We ran WC on TlPbTeI (R3m) and found that its direction-averaged hole mass mh (harmonic mean) is 0.408 mₑ.

Measurements on AlAsO4 (P3121) find a volume of 13.63 Å³/atom (293 K, diffraction). We ran MACE-MPA-0 (machine-learned potential) on cubic AlAsO₄ (Fd3̄m) and found that its V/N is 11.0 Å³/atom.

We ran PBE0 on monoclinic Sr₂ZrTiO₆ (C2/m) ((001) biaxial strain, ε = +0.8%) and found that its calculated minimum direct band gap is 4.934 eV.

When cubic Hf₃Sn (Pm3̄m) (at the lattice parameters of Ti₃Sn) is calculated with PBEsol+SOC (remark: without LO-TO splitting), the top zone-centre optical mode is 223 1/cm.

When monoclinic Ag₂Te₂Se (C2/m) is calculated with HSE06, the heat of formation is 0.02 eV atom⁻¹.

We ran PBEsol on Rb2MgGeTe4 (I-42m) (-1.6% biaxial strain in the (100) plane) (remark: without LO-TO splitting) and found that its top zone-centre optical mode is 267 1/cm.

When trigonal BaSr₂Te₃ (P3̄m1) is calculated with r2SCAN, the heat of formation is -2.06 eV atom⁻¹.

When Li3PTeSe3 (Cm) is calculated with PBEsol, the ε(0) is 10.0.

We ran HSE06 on rhombohedral Sc₂SnSb (R3̄m) and found that its incompressibility is 67 GPa.

We ran LDA on YScAs2O8 (I-4m2) and found that its direction-averaged hole mass mh (harmonic mean) is 2.448 mₑ.

We ran PBEsol+SOC on tetragonal CoNiSi₂ (P4mm) (at the lattice parameters of PtNiSi₂) and found that its calculated energy band gap is 0.00 eV.

We ran HISS on Mg2Zn3CdSe4Te2 (Cm) and found that its average electron effective mass is 0.15 mₑ.

We ran HSE06 on ZrTaW2Ge2 (P4mm) (remark: without LO-TO splitting) and found that its top zone-centre optical mode is 270 1/cm.

When Zr2Cu2GeSiAs2 (P-4m2) is calculated with PET-MAD-S 1.6 (machine-learned potential) (remark: without LO-TO splitting), the top zone-centre optical mode is 281 1/cm.

When trigonal Fe₂Co (P3̄m1) is calculated with r2SCAN, the min. optical phonon freq. at Γ (imag. as negative) is 213.9 1/cm.

When orthorhombic CsBrF₂ (Pnnm) ((010) biaxial strain, ε = +1%) is calculated with DD-r2SCANH, the calculated minimum direct band gap is 8.061 eV.

When cubic NaAg₃ZrSe₄ (P4̄3m) is calculated with MACE-MPA-0+D3(BJ) (machine-learned potential), the V/N is 26.9 Å³/atom.

We ran PBEsol on rhombohedral GaN (R3m) ((0001) biaxial strain, ε = +0.8%) and found that its strain energy is 1.941 meV per atom and its average of the two in-plane principal stresses (tension taken as positive) is 3.375 GPa.

When tetragonal SrHfCoAs₂ (I4̄m2) is calculated with HSE06, the heat of formation is -0.92 eV atom⁻¹.

We ran SevenNet-0 (machine-learned potential) on cubic TaRu₃ (Pm3̄m) and found that its highest zone-center phonon frequency of the computed cell is 230.8 1/cm.

We ran HSE06 on Ga4BAs5 (I-4m2) (+1% uniaxial strain along [100]) and found that its V/N is 21.0 Å³/atom.

We ran PBEsol0 on triclinic NaCuHgGeSSe₃ (P1) (at the lattice parameters of NaCuHgSnSSe₃) and found that its calculated energy band gap is 1.52 eV.

We ran AM05 on tetragonal Pt₂AuZn₃ (P4/mmm) (pressurized to 1.5 GPa) and found that its V/N is 14.3 Å³/atom.

When Ta4GaSi (I422) (on the lattice of Zr4GaSi) is calculated with HSE06, the N(E) within ~0.2 eV of EF is 0.482 states/eV per atom.